Sc3AlN4 (Pm), on the lattice of In3AlN4 / SevenNet-l3i5 (machine-learned potential) / bulk modulus B0: 109 GPa
RbLiTaNbO6 (R3m) / PBEsol / mean atomic volume: 12.8 Å³ per atom
Ca4As2S (P3m1) / LDA / ΔHf: -1.11 eV atom⁻¹
NiAs-type AlP (P6_3/mmc), under biaxial strain of +1% in the (0001) plane / PBE (remark: without LO-TO splitting) / highest Γ-point phonon frequency: 443 cm^-1
VW2N3 (R32) / SevenNet-l3i5 (machine-learned potential) / min. optical phonon freq. at Γ (imag. as negative): 68.28 cm^-1
Zr2TiN3 (P2/m) / PBE / mean atomic volume: 11.4 Å³ per atom
AlB3N4 (P-6m2), external pressure of 4 GPa / rev-vdW-DF2 / mean atomic volume: 8.9 Å³ per atom
H4NF (P63mc), -0.5% biaxial strain in the (0001) plane / r2SCAN (remark: doubtful) / directional harmonic mean hole mass ⟨1/mh*⟩⁻¹: 7.364 m0
LaAlO3 (Imma) / optB88-vdW / relative energy vs. the Pm-3m polymorph: -2.33 meV/atom
Sr2MnReO6 (Fm-3m) / PBE+U / highest spin moment of any atom: 4.530 μ_B
zinc-blende TaC / SevenNet-0 (machine-learned potential) / mean atomic volume: 14.1 Å³ per atom; vs experiment: TaC (Fm-3m): volume 11.04 Å³/atom (diffraction)
AlB2-type HfB2 (P6/mmm), +2.4% biaxial strain in the (0001) plane / PBEsol / strain along the (0001) plane normal: -1.338 %